First-principles data

According to WC, Ba₂ScBiO₆ (space group R3̄) (remark: doubtful: it includes the strain energy of another functional's geometry) has a formation energy of -2.54 eV/atom.

According to r2SCAN, Mg₃ZnTi₂Si₂O₁₂ (space group P1) (remark: doubtful) has a harmonic mean of the directional hole effective masses of 4.384 m_0.

According to SevenNet-l3i5 (machine-learned potential), TaRhCu4 (space group F-43m) has a shear modulus (VRH average) of 46.52 GPa, a Hill Young's modulus EH of 130.1 GPa, a C11 of 293.2 GPa, a C12 of 173.0 GPa, a C44 of 39.17 GPa and a Poisson's ratio from the Hill-averaged bulk and shear moduli of 0.398.

At the r2SCAN level, Nb₂O₅ (space group Pmma) shows an average volume per atom of 12.5 Å³ per atom. In experiments on Nb2O5 (C2/c), the volume is 11.91 Å³/atom (diffraction).

At the PBEsol+DMFT level, CoIrAgAl₃ (space group I4/mmm) shows a long-time d-shell moment in the paramagnet (maximum over sites) of 0.270 μB, a max. instantaneous d moment of 1.343 μB and a ratio of the quasiparticle effective mass to the band mass of 1.304.

According to HSE06, AgAl₃Bi₂Se₂ (space group P4̄m2) has an average volume per atom of 28.4 Å³ per atom.

According to PBEsol, HfAuGa (space group P6̄2m) (at the lattice parameters of HfRhGa) has a computed band gap of 0.00 eV.

At the SevenNet-l3i5 (machine-learned potential) level, RuCoSi (space group P4/nmm) shows a lowest q = 0 optical phonon frequency ν_opt (minus sign if imaginary) of 93.68 cm^-1.

At the PBEsol level, NiPtAl₂ (space group P4/mmm) shows an average volume per atom of 13.1 Å³ per atom.

According to r2SCAN+SOC, V₃S₂Te₄ (space group P3m1) has a magnetization M of 0.36 Bohr magnetons per atom.

At the PBEsol level, Ag₂FeGeSe₄ (space group Pmn2₁) (remark: not the ground state) shows a formation energy of -0.12 eV/atom. Experimentally, Ag2FeGeSe4 (phase not stated) has a formation enthalpy of -228.7 kJ/mol, or -0.2963 eV/atom (298 K, first of two phase regions, EMF of galvanic cells).

According to r2SCAN+D3(BJ), C52H46Se4 (space group P-1) has an average volume per atom of 11.1 Å³ per atom.

According to PET-OMat-S (machine-learned potential), SnGe₁₂Pb₃ (space group Pm) has a shear modulus (VRH average) of 26.68 GPa, a Hill Young's modulus EH of 67.34 GPa, a Poisson's ratio from the Hill-averaged bulk and shear moduli of 0.262, a longitudinal acoustic velocity (polycrystalline average) of 3.728 km s⁻¹, a transverse wave speed cT in a polycrystalline solid of 2.116 km s⁻¹ and an elastic Debye temperature θD of 230.5 K.

At the MACE-MPA-0 (machine-learned potential) level, Hg₃STe₂ (space group C2) (C2-ordered, unlike-pair fraction 48%) shows a shear modulus (VRH average) of 8.63 GPa, a Hill Young's modulus EH of 21.58 GPa, a largest normal-mode wavenumber at the simulation cell's Brillouin-zone center of 307.9 cm^-1, a Poisson's ratio from the Hill-averaged bulk and shear moduli of 0.250, a longitudinal acoustic velocity (polycrystalline average) of 1.840 km s⁻¹ and a transverse wave speed cT in a polycrystalline solid of 1.062 km s⁻¹.

At the PET-OMat-S (machine-learned potential) level, Ca₂Rh (space group I4/mcm) shows a bulk modulus K of 43 GPa.

According to PBEsol, Co2O3 (space group Ia-3) has a lowest q = 0 optical phonon frequency ν_opt (minus sign if imaginary) of 197.9 cm^-1.

According to r2SCAN, IrN₂ (space group P2₁/c) (-0.5% strain applied along the [010] axis) has an average volume per atom of 9.2 Å³ per atom.

According to HSE06, MgAl₁₀O₁₆ (space group R3m) (+0.8% strain applied along the [11̄00] axis) has an average volume per atom of 9.3 Å³ per atom.

According to r2SCAN+D3(BJ), C₂₈H₁₄O₆ (space group P2₁/c) (at 2 GPa) has a unit-cell parameter a of 6.739 angstrom, a length of lattice vector b of 7.453 angstrom, a unit-cell parameter c of 17.10 angstrom, a calculated density of 1.764 g/cm^3, a mean NN distance of 1.178 angstrom and a smallest first-neighbour distance of carbon of 1.078 angstrom.

At the r2SCAN level, Ag₂ZnAlTe₄ (space group Fmm2) shows a calculated density of 5.625 g/cm^3 and a mean NN distance of 2.670 angstrom.

According to PBEsol, Nb₄Co₃Ni₃Cu₂ (space group Pm) has an average volume per atom of 12.6 Å³ per atom.

At the MACE-MPA-0 (machine-learned potential) level, Ba₂BiSbO₆ (space group R3̄) (remark: doubtful: the cell is unstable against strain in DFT) shows a bulk modulus K of 121 GPa.

According to r2SCAN, Na₂MnSnO₄ (space group P2/m) (ferromagnetic (001) planes stacked antiferromagnetically) has a computed band gap of 0.32 eV.

At the HSE06 level, Zr2FeNi9 (space group P4/mmm) shows an electronic DOS in a window of about ±0.4 eV centered on the Fermi energy of 0.207 states/eV per atom, a spin polarisation near the Fermi level of -11.27 % and a maximum local spin moment of 3.610 μB.